Formula & Space group & System & Functional & Volume [Å³ per atom] & lab value \\
\hline
CsInCuSe$_2$ & #67 & - & LDA+SOC & 28.1 & - \\
hcp Fe & #194 & under uniaxial strain of +3% in the [1$\bar{1}$00] direction & HSEsol & 9.5 & unstrained Fe (Im-3m): volume = 11.77 Å³/atom (300 K, diffraction) \\
TiNbSi4 & F222 & -2.4% uniaxial strain along [010] & r²SCAN & 14.0 & - \\
SrMg$_2$Au$_2$Sn$_2$ & #166 & - & rMS-RPBEl & 24.2 & - \\